Computed values

1. MnI2 (P-3m1): r2SCAN+rVV10 formation enthalpy -0.8 eV per atom; vs expt.: formation enthalpy = -242.7 kJ/mol (298 K)
2. chalcopyrite CdSnP2, structure relaxed with r2SCAN+rVV10: HSE06 theoretical Eg 1.2 eV; vs expt.: band gap = 1.17 eV (chalcopyrite)
3. BaV6O11 (P63/mmc): optB86b-vdW cell volume per atom 10 A^3/atom
4. Ag5IO6 (R-3c): optB88-vdW cell volume per atom 14 A^3/atom; vs expt.: volume = 13.63 Å³/atom (diffraction)
5. orthorhombic KCN (Pmmn): vdW-DF2 shear modulus (isotropic average) 6.03 GPa, polycrystalline Young's modulus E 16.3 GPa, orientation-averaged Poisson's ratio 0.351
6. cubic Na2S: rVV10 bulk modulus B 30 GPa; vs expt.: bulk modulus = 49.4 GPa (antifluorite, isothermal, literature value used as model input)
7. double hexagonal close-packed La: HSEsol bulk modulus B 26 GPa; vs expt.: bulk modulus = 24.3 GPa (298 K, isothermal)
8. BaGd2ZnO5 (Pnma): r2SCAN+rVV10 cell volume per atom 14 A^3/atom; vs expt.: volume = 14.36 Å³/atom (diffraction)
9. LaV2Al20 (Fd-3m): PBE cell volume per atom 17 A^3/atom; vs expt.: volume = 16.99 Å³/atom (diffraction)
10. AlOCl (Pmmn): PBE cell volume per atom 17 A^3/atom; vs expt.: volume = 16.71 Å³/atom (diffraction)
11. rock-salt SnTe (Fm-3m): OFR2 shear modulus (isotropic average) 31.6 GPa, polycrystalline Young's modulus E 78.1 GPa, orientation-averaged Poisson's ratio 0.234, elastic stiffness c11 139 GPa, elastic stiffness c12 3.9 GPa, elastic stiffness c13 3.9 GPa; vs expt.: shear modulus = 20.8 GPa (isotropic average of measured elastic constants), Young's modulus = 51.2 GPa (ultrasonic pulse echo), Poisson's ratio = 0.3 (ultrasonic pulse echo), C11 = 112.5 GPa (298 K), C12 = 2.1 GPa (298 K)
12. Hf2SnC MAX phase (P6_3/mmc): HSE06+D3 formation enthalpy -0.9 eV per atom
13. Fe3P (I-4): LDA formation enthalpy -0.4 eV per atom; vs expt.: formation enthalpy = -164 kJ/mol (298 K)
14. SrSn2Se4 (Fdd2): RPBE (remark: it relaxed far from the starting structure) formation enthalpy -0.8 eV per atom
15. Ba3GeS5 (Pnma): r2SCAN+D4 lattice constant a 12.044 Å, cell length b 9.572 Å, lattice constant c 8.629 Å; vs expt.: a = 12.053, b = 9.55, c = 8.598 Å (296 K, diffraction, on the paper's own axes)
16. Sr(N3)2 (Fddd): r2SCANh lattice constant a 6.094 Å, cell length b 11.568 Å, lattice constant c 11.812 Å; vs expt.: a = 6.12, b = 11.546, c = 11.826 Å (single crystal, single-crystal X-ray diffraction, on the paper's own axes)
17. TlAgTe2 (I-4m2): HSEsol lattice constant a 3.468 Å, lattice constant c 18.696 Å; vs expt.: a = 3.92, c = 15.22 Å (diffraction)
18. danburite (CaSi2B2O8): r2SCANh theoretical Eg 7.4 eV
19. Heusler Ni2VSn (Fm-3m): PET-OMat (a learned potential that was trained on PBE), at its own relaxed structure and not DFT's (remark: in space group I4/mmm) formation enthalpy -0.1 eV per atom
20. chalcopyrite ZnSnP2: MS2 lattice constant a 5.660 Å, lattice constant c 11.360 Å; vs expt.: a = 5.65, c = 11.3 Å (chalcopyrite, 298 K)
21. LiYbW2O8 (P2/c): revPBE formation enthalpy -2.3 eV per atom
22. 3R-LaCuO2: r2SCAN0 theoretical Eg (direct) 4.81 eV
23. Hg3Se2Br2 (C2/m), on the r2SCAN+rVV10 structure: HSE06 with spin-orbit coupling theoretical Eg 2.3 eV; vs expt.: band gap = 2.22 eV (direct)
24. inverse spinel CuFe2O4 (Imma): r2SCAN0 theoretical Eg 4.0 eV
25. θ-Fe4Al13: revPBE+D3 magnetization M 0.0 μ_B/atom
26. NaCl-type YS: LAK bulk modulus B 96 GPa; vs expt.: bulk modulus = 93 GPa
27. FeSi-type OsSi: r2SCAN+rVV10 formation enthalpy -0.4 eV per atom; vs expt.: formation enthalpy = -65.2 kJ/mol (298 K)
28. Ba2ZnV2O8 (P21/c): LDA cell volume per atom 14 A^3/atom; vs expt.: volume = 15.12 Å³/atom (diffraction)
29. monoclinic GaTe (C2/m): PBEsol (remark: the highest of several in any direction) Γ-point LO phonon wavenumber 270 cm-1
30. Magnéli phase V5O9: vdW-DF-cx theoretical Eg 0.0 eV; vs expt.: band gap = 0.2 eV
31. L12 LiAl3: r2SCAN shear modulus (isotropic average) 50.5 GPa, polycrystalline Young's modulus E 122 GPa, orientation-averaged Poisson's ratio 0.213, elastic stiffness c11 148 GPa, elastic stiffness c12 32.5 GPa, elastic stiffness c13 32.5 GPa
32. alpha-LaC2: HSEsol formation enthalpy -0.2 eV per atom; vs expt.: formation enthalpy = -17 kcal/mol (298 K)